First-principles data

[PBEsol+D3] AlGa2P3 [P3m1], neutral gallium vacancy defect (site 2 of 2), supercell size: 24 atoms (remark: doubtful): net spin magnetic moment per cell = 0.000 μB, largest single-site spin moment (m_max) = 0.000 μB
[DFT-HSE06] PtS2 [P-3m1], sheet, 1 layer: IP = 7.1 eV
[PBE+D3(BJ)] YCl3 [C2/m], two-dimensional crystal, 1 ML: cleavage energy E_cl = 0.2 J/m²
[DFT-PBEsol] TiMoC [P3m1], (11-20) surface, 4.5 Å film: γ_surf = 3.3 J/m²
[WC] GaIn5As3P3 [Pm]: electron band mass = 0.03 m0
[r2SCAN+D3(BJ)] Al4Se3S [P3m1], neutral S vacancy, 32-atom cell, from the pure elements: E_form = 4.4 eV
[HSE06+D3(BJ)-ATM] ordered CuGa0.5Al0.5O2 [C2/m], cadmium substitutional on aluminum, +2.4% biaxial strain in the (10-10) plane, 1/4 doping: computed widest band gap in the vicinity of the Fermi level = 1.691 eV, computed electronic gap between occupied and empty levels = 0.000 eV, net spin magnetic moment per cell = 1 μB, largest single-site spin moment (m_max) = 0.188 μB; vs observed: undoped CuGa0.5Al0.5O2 (alloy, R-3m): band gap 2.84 eV (optical absorption)
[DFT-PBE] CoIrSi2 [P21], (100) surface plane, film thickness 13.7 Å (remark: doubtful: it includes the strain energy of another functional's geometry): γ_surf = 2.1 J/m²